Calculations on chalcopyrite CdGeP<sub>2</sub> (I-42d, tetragonal) (on the r2SCAN structure) with an optimally tuned hybrid with spin-orbit coupling yield a calculated energy band gap of 1.57 eV. Experiment gives it a band gap of 1.72 eV (chalcopyrite).

With RPA, we obtain for cubic SrTiO<sub>3</sub> (on the r2SCAN structure) (remark: from hcp Ti) a formation enthalpy of -3.40 eV atom⁻¹. Measurements on it find a formation enthalpy of -1672.4 kJ/mol (298 K).

Calculations on α-Sb<sub>2</sub>Te<sub>3</sub> with r2SCAN, Reuss's bound, as under hydrostatic pressure yield a bulk modulus B of 17 GPa. Experimentally, it has a bulk modulus of 40 GPa (equation of state with B' = 4.0).

With r2SCAN+D3, we obtain for titanite-type CaSi<sub>2</sub>O<sub>5</sub> (C2/c, monoclinic) a formation enthalpy of -3.18 eV atom⁻¹. In the lab, CaSi2O5 (P-1) shows a formation enthalpy of -2483 kJ/mol (by high-temperature oxide melt calorimetry).

With HSEsol, we obtain for orthorhombic SrZrO<sub>3</sub> (Pnma, orthorhombic) a volume per atom of 13.5 Å^3/atom. In experiments on it, the volume is 13.79 Å³/atom (diffraction).

With LDA, we obtain for marcasite FeTe<sub>2</sub> (Pnnm, orthorhombic) a spin magnetic moment of Fe of 0.00 Bohr magnetons.

With PBE0, we obtain for monoclinic SrGa<sub>2</sub>O<sub>4</sub> (P2<sub>1</sub>/c, monoclinic) (remark: of the electrons alone, at long wavelengths) a refractive index n of 1.74 and a double refraction of 0.0388.

With PET-OMATPES (a learned potential that was trained on r2SCAN), at its own relaxed structure and not DFT's, we obtain for hexagonal Lu<sub>5</sub>Si<sub>3</sub> (P6<sub>3</sub>/mcm, hexagonal) a formation enthalpy of -0.77 eV atom⁻¹.